## AlBN2 in R3m
DD-PBE0 results
computed bandgap: 4.78 eV

## Cd2Zn2SeTe3 in Pmm2
HSE06 results
computed bandgap: 1.61 eV

## hafnium tungsten carbide (HfW2C3) in P-3m1, on the lattice of HfNb2C3
HSE06 results
computed bandgap: 0.00 eV

## Si2CN4 in Aea2, +2.4% uniaxial strain along [100]
optB88-vdW results
computed bandgap: 4.43 eV

## Sn2ZrS2Se4 in C2/m
LDA results
remark: doubtful: the gap is so narrow that the bands may be crossed or inverted
computed bandgap: 0.10 eV

## zirconium molybdenum oxide (ZrMo2O8) in C2/c, -1.6% uniaxial strain along [010]
HSE06 results
computed bandgap: 4.37 eV

## CsAu intermetallic in P-6m2
mBJ results
computed bandgap: 2.62 eV
experiment: CsAu (Pm-3m): optical gap = 2.5 eV (strong excitonic absorption threshold, weaker absorption at lower energies, optical absorption)

## LaNiCuGa intermetallic in R3m
LDA results
computed bandgap: 0.00 eV

## V2CO in R3m
OFR2 results
computed bandgap: 0.00 eV

## InAl2N3 in I-4m2, +1.5% uniaxial strain along [110]
DD-r2SCANH results
computed bandgap: 3.39 eV

## titanium zirconium tantalum selenide (TiZrTaSe6) in P3m1, +0.75% biaxial strain in the (0001) plane
HSE06 results
computed bandgap: 0.00 eV

## RbCl2 in I4/mmm
RS-DDH+SOC results
computed bandgap: 4.77 eV

## ordered BCl0.5Br2.5 in Pm, at 8 GPa
TASK results
computed bandgap: 4.04 eV

## TiCuZn intermetallic in P6_3/mmc
HSE06 results
computed bandgap: 0.00 eV

## Li2LaPd2 intermetallic in Fmmm
HSE06 results
computed bandgap: 0.00 eV

## Cs5HF4 in C2/m
r2SCAN-L results
computed bandgap: 3.71 eV

## gamma-InSe, +2.25% shear strain between [1-100] and [11-20]
r2SCAN+D3(BJ) results
computed bandgap: 0.83 eV
experiment: unstrained InSe (layered bulk crystal, polytype not specified, R3m): band gap = 1.35 eV (optical transmission)

## MgHfCoGa intermetallic in F-43m, on the lattice of MgHfRhGa
HSE06 results
computed bandgap: 0.00 eV

## Ta2RuNiSn2 intermetallic in I-42d
LDA results
computed bandgap: 0.30 eV

## Au2RbPSe4 in I222, at 1.5 GPa
DD-RSH-CAM results
computed bandgap: 2.06 eV

## Ga4CdSb4Se in R3m
HSE06 results
computed bandgap: 0.74 eV

## Ru3Ni2 in Cmmm
HSE06 results
computed bandgap: 0.00 eV

## Si5C in P-6m2
HSEsol results
computed bandgap: 0.00 eV

## SbS2 in C2/m, +1% biaxial strain in the (001) plane, other dimensions held
DD-r2SCANH results
computed bandgap: 1.40 eV